DFT (r2SCAN) gives Li₂Be₈C₃N₂ [R3̄m, #166] a formation enthalpy of -0.56 eV per atom.
DFT (r2SCAN) predicts that MnFeCo2 [P4/mmm] has a transport spin polarization (negative if minority spins dominate) of 89 %, a smallest unscreened plasma frequency for any polarisation direction of 4.42 eV, a max. eigenvalue of the ω_p tensor of 4.60 eV, a resistivity–mean free path product of 14.9 10⁻¹⁶ Ω m², a minimum ρλ over the transport axes of 13.8 10⁻¹⁶ Ω m² and a highest ρλ among the transport axes of 15.6 10⁻¹⁶ Ω m².
DFT (r2SCAN) predicts that NiP₂ [Pnnm, #58] has a V/N of 13.7 Å3/atom. As measured, NiP2 (C2/c) has a volume of 14.50 Å³/atom (diffraction).
r2SCAN+rVV10 predicts that Be₃WN₄ [P6₃mc, #186] has a V/N of 8.9 Å3/atom.
G0W0 from r2SCAN predicts that CsGaTe₂ [I4/mcm, #140] has a calculated G0W0 band gap of 2.25 eV.
DFT-LDA gives a (110)-oriented surface of ZrIrHg [Cmcm, #63] a work function φ of 4.43 eV.
DFT (r2SCAN) predicts that a (112̄0)-oriented surface of NiGa₃ [P3̄m1, #164] (treated as non-magnetic) has a surface energy σ of 1.10 J/m2.
DFT (r2SCAN) gives enargite Cu₃AsS₄ a V/N of 18.1 Å3/atom. In the lab, Cu3AsS4 (Pmn21) shows a volume of 18.27 Å³/atom (diffraction).
hybrid DFT (HSE06) gives Zr₃N₄ [C2/m, #12] a calculated smallest direct gap of 1.74 eV. Measurements on Zr3N4 (cubic (c-Zr3N4), I-43d) find a band gap of 1.6 eV.
DFT (r2SCAN) predicts that NiHg₃Pb [R3̄m, #166] has a bulk modulus of 60 GPa.
r2SCAN+rVV10 predicts that KPtGa [P4/nmm] has a V/N of 24.4 Å3/atom.
DFT (r2SCAN) gives interstitial O in Zr2Ga [P63/mmc] a change in total magnetic moment of the cell on adding one O atom of 0.00 μ_B.